Computed values

Task: estimate the hybrid DFT (HSE06) result for a neutral Se interstitial in Se (space group P3121) (27-atom cell).
Answer: calculated largest gap near EF 1.041 eV and calculated electronic gap between occupied and empty levels 1.041 eV
Experiment gives undoped Se (hexagonal, P3121) a band gap of 1.77 eV.

Q: What does DFT (r2SCAN) give for a NiPtSi2(010) slab (space group Pmn2_1, orthorhombic) (d_slab = 16.2 Å)?
A: The Fermi-level density of states is 0.404 states/eV per atom.

Q: What does DFT-PBEsol give for an In2Ga2P3Bi(010) slab (space group Cm, monoclinic) (d_slab = 4.1 Å)?
A: The surface energy σ is 0.4 J m-2.

Q: What does DFT (LDA) give for a HfCdO3(001) slab (space group C2/m, monoclinic) (d_slab = 21.2 Å)?
A: The calculated electronic band gap is 2.4 eV.

Task: estimate the DFT-PBEsol result for the (100) surface of KO3Cl (space group Pnma) (20.7 Å film) (remark: doubtful: it includes the strain energy of another functional's geometry).
Answer: surface energy σ 0.1 J m-2

Q: What does DFT-PBE give for Cu3Au-type Au3Pd (remark: doubtful)?
A: The N(E) within ~0.2 eV of EF is 0.308 states/eV per atom and the ⟨vF⟩ is 8.550 10⁵ m/s.

Q: What does DFT-PBE give for CaF2-type CoSi2?
A: The Fermi-level density of states is 0.349 states/eV per atom and the ⟨vF⟩ is 7.431 10⁵ m/s.

Task: estimate the DFT-PBE result for Ni2Pd (space group P-3m1, trigonal).
Answer: elastic tensor component C12 132.7 GPa, elastic tensor component C13 113.0 GPa, elastic tensor component C33 315.4 GPa, elastic tensor component C44 70.79 GPa, largest local magnetic moment (spin contribution) 0.744 μ_B and ν (Hill average) 0.315

Task: estimate the PBE0@PBE result for the (001) surface of YNbO4 (space group P2/c) (7.9 Å film).
Answer: calculated minimum direct band gap 6.437 eV
When bulk YNbO4 (C2/c) is measured, the band gap is 4.1 eV (powder, absorption edge and luminescence excitation).

Task: estimate the DFT (r2SCAN) result for the (110) surface of IrRhAl2 (space group P4/mmm) (8.4 Å film).
Answer: surface energy σ 2.1 J m-2

Q: What does DFT-PBEsol give for an In(001) slab (space group I4/mmm, tetragonal) (d_slab = 13.7 Å) (remark: doubtful)?
A: The N(E) within ~0.2 eV of EF is 0.463 states/eV per atom.

Task: estimate the DFT-PBE result for SrCaBr2Cl2 (space group R3m).
Answer: electron band mass 0.34 m_e

Q: What does DFT-PBE give for a Ga substitutional on Si (Ga_Si) in NiPdGeSi (space group Pmn2_1, orthorhombic) (1 of 8 replaced)?
A: The N(E) within ~0.4 eV of EF is 0.309 states/eV per atom.

Q: What does LDA+U give for H12CrN4Cl2I (space group C2/m, monoclinic)?
A: The largest local magnetic moment (spin contribution) is 2.543 μ_B.

Task: estimate the DFT-PBE result for a neutral Ta vacancy in ZrTa4C5 (space group I4/m) (30-atom cell, from the pure elements) (remark: doubtful: it includes the strain energy of another functional's geometry).
Answer: energy of formation 4.6 eV

Q: What does DFT (r2SCAN) give for NiTh (space group Pnma, orthorhombic)?
A: The a-axis lattice constant is 14.14 Å, the b-axis length is 4.248 Å and the lattice parameter c is 5.728 Å.
Measurements on NiTh (Pnma) find a = 14.146, b = 4.286, c = 5.702 Å (diffraction, on the paper's own axes).

Task: estimate the PBE+D3(BJ) result for MgCd2ZnS2O2 (space group Amm2).
Answer: highest Γ-point phonon frequency of the simulation cell 548.8 cm-1

Task: estimate the DFT-PBEsol result for Au.
Answer: N(E) within ~0.2 eV of EF 0.283 states/eV per atom and ⟨vF⟩ 13.39 10⁵ m/s

Q: What does PBE+D3(BJ) give for a free-standing 2D crystal of In2PBr (space group Pmn2_1, orthorhombic) (1L)?
A: The energy of cleavage is 0.2 J m-2.

Q: What does r2SCAN+rVV10 give for a L10 FeNi(101) slab (d_slab = 6.2 Å)?
A: The workfunction is 5.0 eV.

Task: estimate the vdW-DF-cx result for a CrAgS2(11-20) slab (space group R3m, rhombohedral) (d_slab = 5.2 Å).
Answer: largest local magnetic moment (spin contribution) 3.160 μ_B

Q: What does SevenNet-0 (machine-learned potential) give for a free-standing 2D crystal of GeC?
A: The mean 2D Young's modulus is 91.45 N/m.

Task: estimate the hybrid DFT (HSE06) result for Ti2ZrSi3O12 (space group P1, triclinic).
Answer: calculated electronic band gap 5.9 eV

Task: estimate the PBE0@PBE result for a K3Cl2Br(001) slab (space group Immm, orthorhombic) (d_slab = 20.7 Å).
Answer: calculated electronic band gap 6.2 eV

Task: estimate the DFT-PBEsol result for a La4N3H3(100) slab (space group P2/m, monoclinic) (d_slab = 6.0 Å).
Answer: ionization potential (IP) 4.0 eV

Task: estimate the SevenNet-l3i5 (machine-learned potential) result for ordered Hf0.5Zr0.5N (space group C2/m, monoclinic).
Answer: compression modulus 268 GPa

Task: estimate the DFT-PBEsol result for CsGaS2-mC16 (space group C2/c).
Answer: cell volume per atom 30 Å³/atom
When CsGaS2 (C2/c) is measured, the volume is 30.83 Å³/atom (diffraction).

Q: What does LAK give for PtPd2NiSi4 (space group Pm) (remark: doubtful: it includes the strain energy of another functional's geometry)?
A: The ΔEf is -0.4 eV/atom.

Q: What does DFT-PBEsol give for a SiC(10-10) slab (space group P6_3/mmc, hexagonal) (d_slab = 4.9 Å)?
A: The N(E) within ~0.2 eV of EF is 0.164 states/eV per atom.

Task: estimate the DFT-PBEsol result for a WHfN2(11-20) slab (space group P-6m2, hexagonal) (d_slab = 4.4 Å).
Answer: surface energy σ 2.8 J m-2

Q: What does optB88-vdW give for the (010) surface of NiCu5 (space group Cmmm) (10.6 Å film)?
A: The N(E) within ~0.2 eV of EF is 0.397 states/eV per atom.

Q: What does DFT-PBE give for the (110) surface of B2 CoFe (space group Pm-3m) (4.0 Å film)?
A: The avg. NN distance rNN is 2.367 Å, the slab thickness between the outermost nuclei is 2.003 Å and the shortest nearest-neighbor distance is 2.367 Å.